First-principles data

ilmenite-type MnSnO3 [No. 148] / a Pourbaix diagram (r²SCAN+U, with tabulated energies of ions and oxides) / highest atomic fraction in aqueous or gaseous species (excluding O and H atoms) at pH 0 over the potential range 1.23 to 1.8 V 50 % / Pilling–Bedworth ratio for the O-containing solids formed at the material's least stable point from 1.23 to 1.8 V at pH 0 0.6 / maximum aqueous decomposition free energy ΔG_pbx between 1.23 and 1.8 V at pH 0 0.56 eV per atom
Li2CuCo2O6 [No. 12] / a Pourbaix diagram (r²SCAN+U, with tabulated energies of ions and oxides) / highest atomic fraction in aqueous or gaseous species (excluding O and H atoms) at pH 0 over the potential range 1.23 to 1.8 V 100 % / Pilling–Bedworth ratio for the O-containing solids formed at the material's least stable point from 1.23 to 1.8 V at pH 0 0.0 / maximum aqueous decomposition free energy ΔG_pbx between 1.23 and 1.8 V at pH 0 0.45 eV per atom
BiMnO3 [No. 15] / a Pourbaix diagram (r²SCAN+U, with tabulated energies of ions and oxides) / highest atomic fraction in aqueous or gaseous species (excluding O and H atoms) at pH 0 over the potential range 1.23 to 1.8 V 100 % / Pilling–Bedworth ratio for the O-containing solids formed at the material's least stable point from 1.23 to 1.8 V at pH 0 0.7 / maximum aqueous decomposition free energy ΔG_pbx between 1.23 and 1.8 V at pH 0 0.43 eV per atom
MnSnO4 [No. 14] / a Pourbaix diagram (r²SCAN+U, with tabulated energies of ions and oxides) / highest atomic fraction in aqueous or gaseous species (excluding O and H atoms) at pH 0 over the potential range 1.23 to 1.8 V 50 % / Pilling–Bedworth ratio for the O-containing solids formed at the material's least stable point from 1.23 to 1.8 V at pH 0 0.6 / maximum aqueous decomposition free energy ΔG_pbx between 1.23 and 1.8 V at pH 0 0.16 eV per atom
BaMn2O3 [No. 71] / a Pourbaix diagram (r²SCAN+U, with tabulated energies of ions and oxides) / highest atomic fraction in aqueous or gaseous species (excluding O and H atoms) at pH 0 over the potential range 1.23 to 1.8 V 100 % / Pilling–Bedworth ratio for the O-containing solids formed at the material's least stable point from 1.23 to 1.8 V at pH 0 0.0 / maximum aqueous decomposition free energy ΔG_pbx between 1.23 and 1.8 V at pH 0 1.45 eV per atom
Co2TaWO8 [P2] / a Pourbaix diagram (r²SCAN+U, with tabulated energies of ions and oxides) / highest atomic fraction in aqueous or gaseous species (excluding O and H atoms) at pH 0 over the potential range 1.23 to 1.8 V 50 % / Pilling–Bedworth ratio for the O-containing solids formed at the material's least stable point from 1.23 to 1.8 V at pH 0 0.7 / maximum aqueous decomposition free energy ΔG_pbx between 1.23 and 1.8 V at pH 0 0.16 eV per atom
MnTaO4 [P-1] / a Pourbaix diagram (r²SCAN+U, with tabulated energies of ions and oxides) / highest atomic fraction in aqueous or gaseous species (excluding O and H atoms) at pH 0 over the potential range 1.23 to 1.8 V 50 % / Pilling–Bedworth ratio for the O-containing solids formed at the material's least stable point from 1.23 to 1.8 V at pH 0 0.6 / maximum aqueous decomposition free energy ΔG_pbx between 1.23 and 1.8 V at pH 0 0.24 eV per atom
NiTa2O6 [No. 136] / a Pourbaix diagram (r²SCAN+U, with tabulated energies of ions and oxides) / highest atomic fraction in aqueous or gaseous species (excluding O and H atoms) at pH 0 over the potential range 1.23 to 1.8 V 33 % / Pilling–Bedworth ratio for the O-containing solids formed at the material's least stable point from 1.23 to 1.8 V at pH 0 0.8 / maximum aqueous decomposition free energy ΔG_pbx between 1.23 and 1.8 V at pH 0 0.09 eV per atom
βII-Li2MnSiO4 / a Pourbaix diagram (r²SCAN+U, with tabulated energies of ions and oxides) / highest atomic fraction in aqueous or gaseous species (excluding O and H atoms) at pH 0 over the potential range 1.23 to 1.8 V 100 % / Pilling–Bedworth ratio for the O-containing solids formed at the material's least stable point from 1.23 to 1.8 V at pH 0 0.0 / maximum aqueous decomposition free energy ΔG_pbx between 1.23 and 1.8 V at pH 0 0.59 eV per atom
CoTa2O6 [P42/mnm] / a Pourbaix diagram (r²SCAN+U, with tabulated energies of ions and oxides) / highest atomic fraction in aqueous or gaseous species (excluding O and H atoms) at pH 0 over the potential range 1.23 to 1.8 V 33 % / Pilling–Bedworth ratio for the O-containing solids formed at the material's least stable point from 1.23 to 1.8 V at pH 0 0.8 / maximum aqueous decomposition free energy ΔG_pbx between 1.23 and 1.8 V at pH 0 0.07 eV per atom